{"formula": "cubic boron nitride", "xc": "DFT (LDA)", "remark": "doubtful: it includes the strain energy of another functional's geometry", "formation energy [eV/atom]": -1.8, "observed": "formation enthalpy = -266.9 kJ/mol (powder, 298.15 K, fluorine bomb calorimetry)"}
{"formula": "Al1 N5 Sc2 Y2", "sg": "R-3m, no. 166", "xc": "DFT-PBEsol", "formation energy [eV/atom]": -1.7}
{"formula": "Pb2ZrSnO6", "sg": "P4/mmm", "xc": "DFT-PBEsol", "formation energy [eV/atom]": -2.0}
{"formula": "C2 Si1 Ti1", "sg": "R3m, no. 160", "xc": "PET-OMat-S (machine-learned potential)", "formation energy [eV/atom]": -0.1}
{"formula": "ordered PtGe0.25Si0.75", "sg": "Pm, no. 6", "xc": "DFT-PBE", "remark": "doubtful: it includes the strain energy of another functional's geometry", "formation energy [eV/atom]": -0.6}
{"formula": "ordered Sn0.5Ge0.5O2", "sg": "C2/m, no. 12", "xc": "SevenNet-0 (machine-learned potential)", "formation energy [eV/atom]": -1.5}
{"formula": "AgAlPt2F12", "sg": "P-1", "xc": "WC", "remark": "doubtful: it includes the strain energy of another functional's geometry", "formation energy [eV/atom]": -1.8}
{"formula": "Hf1 S4 Sn1", "sg": "Imma, no. 74", "xc": "LAK", "remark": "doubtful: it includes the strain energy of another functional's geometry", "formation energy [eV/atom]": -1.1}
{"formula": "Sr2OF2", "sg": "Cmmm", "xc": "DFT-PBE", "remark": "doubtful: it includes the strain energy of another functional's geometry", "formation energy [eV/atom]": -3.2}
{"formula": "Mg2 Ni1 O5 Rh1", "sg": "Cc, no. 9", "xc": "PBE+U", "formation energy [eV/atom]": -1.9}
{"formula": "Hf1 Mo3 W1 Zr1", "sg": "R3m, no. 160", "xc": "PET-OMat-S (machine-learned potential)", "formation energy [eV/atom]": -0.1}
{"formula": "La1 Nb1 O6 Pb2", "sg": "Pmm2, no. 25", "xc": "SevenNet-l3i5 (machine-learned potential)", "formation energy [eV/atom]": -2.2}